Computed values

Calculations on trigonal ZnO in P3m1 (+2.4% uniaxial strain along [11-20]) with rigid-ion Morse (force field) yield a volume of 11.7 Å³ per atom. Experimentally, unstrained ZnO (P63mc) has a volume of 11.90 Å³/atom (293 K, diffraction).